{"formula": "wurtzite cadmium monosulfide", "case": "+1.5% (0001) biaxial strain", "xc": "Stillinger-Weber (force field)", "mean atomic volume [A^3/atom]": 25.4, "expt.": "unstrained CdS (P63mc): volume = 25.12 Å³/atom (diffraction)"}